First-principles data

| formula | space group | system | theory | remark | ionisation energy [eV] | measured |
|---|---|---|---|---|---|---|
| scheelite-type F4LiLu | - | (101) surface, 9.2 Å film | r2SCAN+SOC | - | 7.75 | - |
| Cd3MgSTe3 | R3m, No. 160 | (11-20) surface, 8.9 Å film | DFT-PBEsol | - | 5.58 | - |
| K2O4OsRb | I-4m2, No. 119 | (100) surface, 15.8 Å film | DFT-HSE06 | - | 4.32 | - |
| InSbTe3 | Pnma, No. 62 | two-dimensional crystal, 4 layers | r2SCAN+rVV10+SOC | - | 5.02 | - |
| BiSSbTe2 | Cm, No. 8 | two-dimensional crystal, 2 layers | HSE06@PBE | doubtful | 4.67 | - |
| Al5P4Sb | I-4 | (100) surface, 17.7 Å film | DFT-HSE06 | - | 5.41 | - |
| Ga2Al2PSb3 | Cm | (010) surface, 10.5 Å film | DFT-HSE06 | - | 5.21 | - |
| HfNH | F-43m | (110) surface, 8.7 Å film | sX-LDA | - | 5.12 | - |
| Zn3SSeTe | Imm2 | (100) surface, 4.0 Å film | DFT-r2SCAN | - | 5.45 | - |
| Ge3Sn | Cmcm, No. 63 | (001) surface, 8.3 Å film, hydrogen-capped | DFT-r2SCAN | - | 4.58 | - |
| F6LiRbRu | P312, No. 149 | (11-20) surface, 5.3 Å film | r2SCAN+rVV10 | doubtful: the run may have ended in a false, metastable or unconverged electronic or spin state | 6.30 | - |
| GaO4Ta | C2/m, No. 12 | (110) surface, 10.8 Å film | WC | - | 7.01 | - |
| CsMnBiCl6 | P312 | (11-20) surface, 6.8 Å film | AM05 | - | 6.26 | - |
| BrHOSr | P6_3mc, No. 186 | (11-20) surface, 6.2 Å film | DFT-r2SCAN | - | 6.07 | - |
| Hg2STe2Zn | P3m1, No. 156 | (11-20) surface, 4.4 Å film | HSEsol | - | 5.88 | - |
| CsGaSe2 | C2/c, No. 15 | (100) surface, 10.5 Å film | DFT-PBEsol | - | 4.84 | - |
| TaAsO5 | - | (100) film, about 10 Å thick (on the ordered crystal's own axes) | DFT-HSE06 | - | 8.88 | - |
| GaIn5P6 | C2, No. 5 | (100) surface, 18.5 Å film | DFT-PBEsol | - | 5.15 | - |
| Ga2Al3PAs4 | R3m | (11-20) surface, 4.0 Å film | DFT-PBEsol | - | 5.55 | - |
| InGaSeTe | - | sheet | DFT-PBEsol | doubtful | 5.21 | - |
| InGa3Se3S | - | sheet | HISS | - | 6.70 | - |
| MgLaCuP2 | P3m1 | (11-20) surface, 6.2 Å film | DFT-PBEsol | - | 3.89 | - |
| F6PdTl2 | Fm-3m, No. 225 | (110) surface, 12.1 Å film | DFT-HSE06 | - | 8.46 | - |
| As2SSc2Te5 | - | two-dimensional crystal | optB88-vdW | doubtful | 4.98 | - |
| SeSn | I4/m, No. 87 | (100) surface, 11.4 Å film | r2SCAN+rVV10 | - | 5.23 | SeSn (orthorhombic (GeS-type, Pnma)): ionisation energy = 4.92 eV ((100) face, XPS secondary cut-off) |
| Pb2CdSnSe4 | R3m | (11-20) surface, 8.4 Å film | DFT-PBEsol | - | 4.66 | - |
| Be3O4Zn | I-42m, No. 121 | (100) surface, 10.0 Å film | HISS | - | 8.20 | - |
| In4SSe3 | - | selenium-site antimony (Sb(Se)) (site 3 of 3) in a sheet, 1 in 12 | DFT (LDA) | doubtful | 5.83 | - |
| Al2GaP2Sb | Cm, No. 8 | (010) surface, 10.0 Å film | DFT-PBEsol | - | 5.30 | - |
| Al5AsPSb3 | Imm2, No. 44 | (010) surface, 8.4 Å film | DFT-HSE06 | - | 5.24 | - |
| AsCa2MgSb | Cmc2_1, No. 36 | (100) surface, 8.8 Å film | DFT-HSE06 | - | 4.06 | - |
| In4SnTe5 | I4/mmm, No. 139 | (100) surface, 4.4 Å film | DFT-PBEsol | - | 4.93 | - |